Simulation summary

## BaRuOsO₆ (P2/m, no. 10)
r2SCAN results
volume: 15 Å³/atom

## full-Heusler Co₂FeGa
r2SCAN results
volume: 11 Å³/atom
experiment: volume = 11.80 Å³/atom (diffraction)

## ordered Cd₀.₅Zn₀.₅Te (R3m, no. 160)
r2SCAN+rVV10 results
volume: 31 Å³/atom

## ferric iodide (P3̄1m, no. 162)
r2SCAN+rVV10 results
volume: 35 Å³/atom

## LiPt₃B (P6̄2m, no. 189)
PBE results
volume: 14 Å³/atom
experiment: volume = 13.63 Å³/atom (diffraction)

## Y₂Pd₄P₃ (I4̄m2, no. 119)
r2SCAN results
volume: 18 Å³/atom

## Re3SiAs6 (Fmm2)
r2SCAN+rVV10 results
volume: 16 Å³/atom

## LiLaSnTe (P4/nmm, no. 129)
PBE results
volume: 27 Å³/atom